{"formula": "rhombohedral Sc4PdPt2Ga", "sg": "R-3m", "xc": "DFT-HSE06", "calculated electronic band gap [eV]": 0.00}
{"formula": "tetragonal CS2", "sg": "P4_2/mnm", "case": "external pressure of 1 GPa", "xc": "DFT-HSE06", "calculated electronic band gap [eV]": 3.35}
{"formula": "hexagonal UFeAl", "sg": "P-62m", "xc": "mBEEF", "remark": "doubtful", "calculated electronic band gap [eV]": 0.00}
{"formula": "rhombohedral GeTe", "experiment": "band gap = 0.6 eV (distorted rock salt)", "xc": "DFT-HSE06", "calculated electronic band gap [eV]": 0.75}